WC gives rhombohedral Hf₃CN (R3̄) a calculated band gap of 0.0 eV.

PBE gives orthorhombic RuNbO₄ (Cmmm) (biaxial ε_∥ = -1.2%, (001) plane) a V/N of 11 A^3/atom.

PBEsol predicts that monoclinic ZrO2 (P21/c) (-2% biaxial strain in the (001) plane) has a V/N of 11 A^3/atom. When unstrained ZrO2 (P21/c) is measured, the volume is 11.70 Å³/atom (diffraction).

PET-OMAD-S (machine-learned potential) predicts that Pt (pressure: 4 GPa) has a V/N of 15 A^3/atom. When Pt (Fm-3m) at ambient pressure is measured, the volume is 15.09 Å³/atom (diffraction).

MACE-MPA-0 (machine-learned potential) gives tetragonal ScTaO₄ (I4̄m2) a V/N of 14 A^3/atom.

PBE gives tetragonal W₂MoO₉ (P4/mmm) a V/N of 14 A^3/atom.

r2SCAN predicts that MnCoPtNi (Pmmm) (+3% biaxial strain in the (001) plane) has a magnetization M of 1.7 μB per atom.

r2SCAN gives monoclinic ordered CdSe₀.₂₅Te₀.₇₅ (Cm) a calculated lowest direct band-gap energy E_dir of 0.922 eV.

LAK predicts that rhombohedral SrBi₂SnO₆ (R32) (remark: doubtful: it includes the strain energy of another functional's geometry) has a ΔE_f of -1.6 eV per atom.

PBEsol predicts that Fe4Pt (I4/mmm) has a calculated band gap of 0.0 eV.

PBEsol predicts that Ge (P63/mmc) has a lowest q = 0 optical phonon frequency ν_opt (minus sign if imaginary) of -39.55 1/cm.

PET-MAD-S 1.6 (machine-learned potential) predicts that tetragonal SrNi₂As₂ (I4/mmm) (+3% biaxial strain in (001), no Poisson relaxation) has a ΔE vs. the undeformed cell of 17.91 meV atom⁻¹ and a mean in-plane normal stress in the tension-positive convention of 4.926 GPa.

PET-OMAD-S (machine-learned potential) predicts that SbAlP2 (R3m) (remark: without LO-TO splitting) has an ω_max(Γ) of 474 1/cm.

PBE+D3(BJ) gives tetragonal As₂O₂BrI (P4mm) a calculated lowest direct band-gap energy E_dir of 1.235 eV.

rev-vdW-DF2 gives VPtS2Se2 (P-3m1) a magnetization M of 0.2 μB per atom.

SevenNet-0 (machine-learned potential) gives rhombohedral GeSi₄C₄Sn (R3m) (biaxial ε_∥ = -0.8%, (0001) plane) a V/N of 13 A^3/atom.